DFT results

ZnMnSiO5 (space group P-1) was studied in r2SCAN+rVV10 (remark: not the ground state), where its computed widest gap near the Fermi level equals 1.719 eV and its computed gap between filled and empty levels equals 1.719 eV.
chalcopyrite BeSiP2 was studied in DFT-LDA, where its computed widest gap near the Fermi level equals 1.067 eV and its computed gap between filled and empty levels equals 1.067 eV.
Within DD-r2SCANH, neutral V_Zn in ordered Mg0.25Cd0.25Zn0.5O (space group P-42m) (32-atom host supercell) is found to have a computed widest gap near the Fermi level of 1.642 eV, a net spin moment of the cell of 2 μB and a largest spin moment on one atom of 0.403 μB.
Neutral Zn_Cd in ordered Cd0.25Hg0.25Zn0.5S (space group Pm) (32-atom host supercell) was studied in sX-LDA, where its computed widest gap near the Fermi level equals 1.578 eV and its computed gap between filled and empty levels equals 1.578 eV.
Within HSE06 hybrid DFT, Br_Te (next to 1 Bi and 5 Sb) in a sheet of BiSb3Se4Te2 (1 out of 4) is found to have a computed widest gap near the Fermi level of 0.803 eV and a computed gap between filled and empty levels of 0.000 eV.
Within r2SCAN+rVV10, In_Sb (5-fold site) in stibnite Sb2S3 (1 out of 16) is found to have a computed widest gap near the Fermi level of 1.349 eV and a computed gap between filled and empty levels of 1.349 eV. Measurements on undoped Sb2S3 (Pnma) find a band gap of 1.62 eV.
Neutral O_i in Li2TiN2 (space group P-3m1) (45-atom host supercell) was studied in r2SCAN meta-GGA, where its computed widest gap near the Fermi level equals 1.108 eV and its computed gap between filled and empty levels equals 0.000 eV.
Within HSE06 hybrid DFT, Cl_C in rhombohedral graphite (C) (3.12% Cl-doped) (remark: doubtful) is found to have a computed widest gap near the Fermi level of 0.347 eV and a net spin moment of the cell of 1 μB. When undoped C (diamond, Fd-3m) is measured, the band gap is 5.47 eV (300 K).
Se_O (site 4 of 4) in Ba3Sr4O7 (space group Immm) (1 out of 14) was studied in HSE12s, where its computed widest gap near the Fermi level equals 3.634 eV and its computed gap between filled and empty levels equals 3.634 eV.
Within r2SCAN+rVV10, neutral V_O (site 2 of 4) in Ba2YB2O6Cl (space group P21/m) (48-atom host supercell) is found to have a computed widest gap near the Fermi level of 2.513 eV and a computed gap between filled and empty levels of 2.513 eV.
O_N (next to 6 In) in In6GaN7 (space group R-3) (7.14% O-doped) was studied in HSE06 hybrid DFT, where its computed widest gap near the Fermi level equals 0.854 eV and its computed gap between filled and empty levels equals 0.000 eV.
Within r2SCAN0, ordered Ga0.4Al0.6N (space group C2/m) is found to have a computed widest gap near the Fermi level of 5.125 eV and a computed gap between filled and empty levels of 5.125 eV. In experiments on Ga0.4Al0.6N (alloy, wurtzite, P63mc), the band gap is 4.72 eV (film, 295 K, optical transmission).
Within r2SCAN+rVV10, Au substituting for V in zircon-type LuVO4 (space group I41/amd) (1 in 8) (remark: doubtful) is found to have a computed widest gap near the Fermi level of 1.603 eV. In the lab, undoped LuVO4 (I41/amd) shows a band gap of 3.76 eV (optical absorption).
Within r2SCAN+D4, PoI4 (space group P-1) is found to have a computed widest gap near the Fermi level of 1.754 eV and a computed gap between filled and empty levels of 1.754 eV.
Within HSE06 hybrid DFT, neutral Cu_S (site 1 of 3) in Ba2UCu2S5 (space group C2/m) (30-atom host supercell) (remark: doubtful) is found to have a computed widest gap near the Fermi level of 0.891 eV.
Ge_P in TaPO5 (space group P4/nmm) (1 out of 8) was studied in HSE06 hybrid DFT, where its computed widest gap near the Fermi level equals 5.344 eV and its computed gap between filled and empty levels equals 0.000 eV.